Be2SiO4 (R-3): theory against experiment

C33
- lab: 391 GPa
- calculated, LDA: 403 GPa
- calculated, PBEsol: 380 GPa
- calculated, revPBE: 356 GPa
- calculated, MS2: 400 GPa
- calculated, HSE06+D3: 414 GPa
- calculated, BEEF-vdW: 372 GPa
- calculated, AM05: 374 GPa
- calculated, PBE: 369 GPa
- calculated, PBE0: 403 GPa
- calculated, HSE06: 402 GPa
- calculated, PBE+D3: 382 GPa
- calculated, revPBE+D3: 384 GPa
- calculated, r2SCAN: 403 GPa
- calculated, RPBE: 352 GPa

Density
- lab: 3 g/cm³ (phenazite, 298 K)
- lab: 2.96 g/cm³
- calculated, r²SCAN0: 3.02 g/cm³
- calculated, derived from the RPA on the volume (on r²SCAN's orbitals): 2.963 g/cm³
- calculated, r2SCAN: 2.97 g/cm³
- calculated, HSE06: 2.97 g/cm³
- calculated, PBEsol: 2.95 g/cm³
- calculated, r²SCAN+rVV10: 2.98 g/cm³